Calculated properties

| Compound | Space group | Case | Functional | Computed smallest direct gap [eV] | observed |
|---|---|---|---|---|---|
| Al4PAs3 | Amm2 | at 2 GPa | HSE06 hybrid DFT | 2.058 | - |
| ordered In0.75Ga0.25P0.75As0.25 | Pmm2, No. 25 | - | B1WC | 1.139 | - |
| strontium hafnium oxide | Cmcm, No. 63 | on the lattice of SrPtO3 | GW (G0W0@HSE06) | 5.275 | SrHfO3 (Pnma): band gap 6.1 eV (film, spectroscopic ellipsometry) |
| zinc-blende CdS | F-43m | -0.75% uniaxial strain along [111] | r2SCAN meta-GGA | 1.513 | unstrained CdS (sphalerite, F-43m): band gap 2.42 eV (298 K) |
| RbYO2 | P63/mmc, No. 194 | on the lattice of CsYO2 | DFT (PBEsol) | 3.326 | - |
| BeZnTe2 | P-4m2, No. 115 | -1.6% uniaxial strain along [110] | HSE12s | 2.757 | - |
| GeAs4STe6 | P-3m1 | - | HSE06 hybrid DFT | 0.588 | - |
| AsOF | Pna21, No. 33 | +1% uniaxial strain along [001] | r²SCAN50 | 8.549 | - |
| NaLiS | F-43m | - | MGGAC | 4.529 | - |
| chalcopyrite copper aluminium disulphide | - | +1% uniaxial strain along [001] | HSE06 hybrid DFT | 3.166 | unstrained CuAlS2 (chalcopyrite, I-42d): band gap 3.49 eV |
| PbSc2SnO6 | R3, No. 146 | - | r2SCAN meta-GGA | 2.830 | - |
| Au2GeS3 | Cc, No. 9 | - | HSE06 hybrid DFT | 1.719 | - |
| Hg2Mg4SeTe5 | P3m1, No. 156 | -1.6% uniaxial strain along [11-20] | HSE06 hybrid DFT | 0.661 | - |
| c-boron nitride | - | +0.75% shear strain between [110] and [001] | sX-LDA | 10.47 | BN (hexagonal layered, P63/mmc): smallest direct gap 6.36 eV (film, 300 K, photocurrent excitation spectroscopy) |
| NbIrSn | F-43m, No. 216 | - | N12-SX | 2.068 | - |
| tungsten dinitride | Fd-3m, No. 227 | +2.4% biaxial strain in the (001) plane | r2SCAN meta-GGA | 0.806 | - |